PBEsol predicts that Cd5HgTe6 (C2) has an atomic volume of 34.2 Å^3/atom.

PBEsol gives InBi2 (P6/mmm) an atomic volume of 30.0 Å^3/atom.

SevenNet-0+D3(BJ) (machine-learned potential) gives RbLiRhF6 (P312) an atomic volume of 16.3 Å^3/atom.

PET-MAD-S 1.6 (machine-learned potential) predicts that AgZn2GaSe4 (Fmm2) has an atomic volume of 23.8 Å^3/atom.

As measured, TaIr3 (Pm-3m) has a volume of 14.67 Å³/atom (diffraction). r²SCAN gives Cu3Au-type TaIr3 an atomic volume of 14.9 Å^3/atom.

r²SCAN predicts that Ba3SrSn2O8 (Cm) has an atomic volume of 16.1 Å^3/atom.

PBEsol gives FeAs4 (C2/m) an atomic volume of 17.8 Å^3/atom.

PET-OMAD-S (machine-learned potential) predicts that HfTi2N2 (Immm) has an atomic volume of 12.0 Å^3/atom.

r²SCAN gives Ca3Zn2Cd2 (Immm) an atomic volume of 26.2 Å^3/atom.

rVV10 gives BiSb2GaSe6 (Cm) an atomic volume of 28.3 Å^3/atom.

r2SCAN+D3(BJ) gives Zr3O2 (R-3c) an atomic volume of 14.2 Å^3/atom.

PBEsol gives IrCoAl2 (P4/mmm) an atomic volume of 12.4 Å^3/atom.

PBEsol predicts that InHf3Zr2N4 (Cm) has an atomic volume of 14.1 Å^3/atom.

HSE06 gives Zr2N (P-3m1) an atomic volume of 16.3 Å^3/atom.

SevenNet-0 (machine-learned potential) gives V6AsP (Pm-3) an atomic volume of 13.1 Å^3/atom.

PBEsol predicts that Ta2Nb5Co6 (R-3m) has an atomic volume of 13.9 Å^3/atom.